At the r2SCAN+D3(BJ) level, Ti2Pt3S3Se7 (P3m1) (in the unit cell of Zr2Pt3S3Se7) (remark: doubtful: the gap is so narrow that the bands may be crossed or inverted) shows a theoretical band-gap energy of 0.03 eV. According to PET-OMat-S (machine-learned potential), Ti3Pd2PtGe2Si (Amm2) (+1% uniaxial strain along [001]) has an energy relative to the unstrained structure of 0.711 meV/atom and a stress along the uniaxial loading direction (positive for tension) of 1.504 GPa. At the DFT-LDA level, BaCuTiH6 (F-43m) (+1% [111] uniaxial strain) shows a theoretical band-gap energy of 0.00 eV. At the rVV10 level, Sn2S3 (R-3m) shows a volume per atom of 25.1 Å^3/atom. As measured, Sn2S3 (Pnma) has a volume of 23.28 Å³/atom (diffraction). According to PET-MAD-S 1.6 (machine-learned potential), CsTlIn2ICl3 (P1) (P1 ordered phase, 45% dissimilar pairs) has an aggregate shear-wave velocity VS of 0.999 km s⁻¹ and a θD from the mean sound velocity of 100.1 K. At the rVV10 level, Ti2SiAsTe2 (P-4m2) shows a B0 of 50 GPa. According to GGA-PBEsol, AgAlHfSe4 (I-4) has a formation enthalpy of -0.72 eV/atom. According to MACE-MPA-0 (machine-learned potential), Pt4Cu3Al (I4/mmm) has a formation enthalpy of -0.45 eV/atom. At the HSE level, TiTcPdAl (F-43m) (remark: doubtful: it includes the strain energy of another functional's geometry) shows a formation enthalpy of -0.85 eV/atom. According to GGA-PBEsol, CsRbMgI4 (Cmcm) has an electron effective mass of 0.43 mₑ. At the DFT-LDA level, Nb8Re (I4/mmm) (under 4 GPa pressure) shows a density of states within about 0.2 eV of the Fermi energy of 1.098 states/eV per atom. At the r²SCAN level, In5Ga2BN8 (P3m1) shows a density ρ of 6.464 g/cm^3, a mean distance to the closest neighbouring atom of 1.966 Å, a lattice parameter along the a axis of 3.362 Å, a c-axis length of 21.95 Å and a mean bond length between the B site and its 4 nearest neighbours of 1.872 Å.